Computed values

Within SCAN, FeCoNi6B4 in Amm2 is found to have a near-Fermi-level density of states (DOS, window half-width ≈ 0.4 eV) of 0.625 states/eV per atom, a degree of spin polarisation around EF of -30.03 % and a largest single-site spin moment (m_max) of 2.757 μ_B.

Ti6TaAl5 in Cmmm was studied in DFT (PBEsol), where its near-Fermi-level density of states (DOS, window half-width ≈ 0.4 eV) equals 0.875 states/eV per atom.

Within rMS-RPBEl, trigonal TiMo₃S₆Te₂ in P3m1, trigonal is found to have a near-Fermi-level density of states (DOS, window half-width ≈ 0.4 eV) of 0.222 states/eV per atom.

monoclinic Ag₃Au₃In₂ in C2, monoclinic (+3% (001) biaxial strain) was studied in DFT (r2SCAN), where its near-Fermi-level density of states (DOS, window half-width ≈ 0.4 eV) equals 0.299 states/eV per atom and its average of the two in-plane principal stresses (tension taken as positive) equals 2.346 GPa.

Experiment gives CoPt3 (Pm-3m) an ordered moment of 1.64 μB (for Co, polarized neutron diffraction). Within DFT (LDA), monoclinic CoPt₃ in C2/m, monoclinic (parallel magnetic moments) is found to have a near-Fermi-level density of states (DOS, window half-width ≈ 0.4 eV) of 1.279 states/eV per atom, a degree of spin polarisation around EF of -27.76 % and a largest single-site spin moment (m_max) of 1.861 μ_B.

Within DFT (r2SCAN), rhombohedral TaTiC in R3m, rhombohedral is found to have a near-Fermi-level density of states (DOS, window half-width ≈ 0.4 eV) of 0.606 states/eV per atom.

Within DFT (PBEsol), monoclinic InGaAl₃O₈ in Cm, monoclinic (remark: doubtful: the average over energy may be far from the value at the Fermi level itself, and can even change the other way) is found to have a near-Fermi-level density of states (DOS, window half-width ≈ 0.4 eV) of 0.417 states/eV per atom.

orthorhombic Rh₂ZnPdBi₈ in Fmmm, orthorhombic was studied in DFT (PBEsol), where its near-Fermi-level density of states (DOS, window half-width ≈ 0.4 eV) equals 0.393 states/eV per atom.